According to PET-OMat-S (machine-learned potential), Pd2Ge [P63/mmc] has a volume per atom of 15.3 Å³/atom.
At the PBE level, GaBP₂ [P4̄m2] shows a volume per atom of 15.9 Å³/atom.
At the MACE-MPA-0 (machine-learned potential) level, GeHf₂O₆ [C2] shows a volume per atom of 20.5 Å³/atom.
According to PET-OMat-S (machine-learned potential), Zn3P2 [Pn-3m] has a volume per atom of 18.7 Å³/atom. In the lab, Zn3P2 (P42/nmc) shows a volume of 18.59 Å³/atom (diffraction).
According to PBE, Ca₂Au₂Pb [P4/mbm] (+2% axial strain in the [110] direction) has a volume per atom of 26.0 Å³/atom. In the lab, unstrained Ca2Au2Pb (P4/mbm) shows a volume of 24.72 Å³/atom (293 K, diffraction).
At the PBEsol level, ordered Ge₀.₂₅Si₀.₇₅O₂ [Immm] (+1.5% biaxial strain parallel to (001)) shows a volume per atom of 8.5 Å³/atom.
According to PBEsol, PtNiGeSi [P4mm] has a volume per atom of 13.6 Å³/atom.
According to PBE, cubic K2TeCl6 [Fm-3m] has a volume per atom of 31.2 Å³/atom. Experimentally, it has a volume of 28.96 Å³/atom (diffraction).
According to PBE, NaHSeO₄ [P2₁/c] (+1.2% axial strain in the [001] direction) has a volume per atom of 14.0 Å³/atom. In experiments on unstrained NaHSeO4 (P21/c), the volume is 13.01 Å³/atom (diffraction).
According to PET-OMAD-S (machine-learned potential), TiTaW2 [P-3m1] has a volume per atom of 16.1 Å³/atom.
According to PBEsol, CdSb [P4/mmm] has a volume per atom of 27.0 Å³/atom. Measurements on CdSb (Pbca) find a volume of 28.46 Å³/atom (diffraction).
At the r2SCAN level, SnSi₂Ge₃ [Imm2] (-1% axial strain in the [001] direction) shows a volume per atom of 23.4 Å³/atom.
According to LDA, WReS4 [P-6m2] has a volume per atom of 16.6 Å³/atom.
At the MACE-MPA-0 (machine-learned potential) level, AgCu₃Co₂Sn₂ [R3m] shows a volume per atom of 14.7 Å³/atom.
At the PBE level, AgAlOSe [R3m] shows a volume per atom of 19.5 Å³/atom.
According to PBE+D3(BJ), CuBiSe2 [P3m1] has a volume per atom of 26.4 Å³/atom.
At the PBE level, PdPtSbPb [P3m1] shows a volume per atom of 22.0 Å³/atom.
According to SevenNet-0+D3(BJ) (machine-learned potential), CsRbSn₂Cl₆ [P4/mmm] has a volume per atom of 34.0 Å³/atom.
At the PBE level, YInGeSiO₇ [P1] shows a volume per atom of 13.4 Å³/atom.
At the r2SCAN level, YAl₃In₂N₆ [P3m1] shows a volume per atom of 10.8 Å³/atom.
According to r2SCAN, HfTaGe₂ [P4/mmm] has a volume per atom of 18.7 Å³/atom.
According to PBEsol, TiPdSi2 [Pmc21] (+1.5% biaxial strain in the (001) plane) has a volume per atom of 14.6 Å³/atom.
At the PET-OMAD-S (machine-learned potential) level, ordered Ge₀.₃Si₀.₇ [Cm] (+1.2% axial strain in the [100] direction) shows a volume per atom of 20.9 Å³/atom.
At the PBE level, ZrSiO₄ [F4̄3m] shows a volume per atom of 23.8 Å³/atom. Measurements on ZrSiO4 (I41/amd) find a volume of 10.90 Å³/atom (diffraction).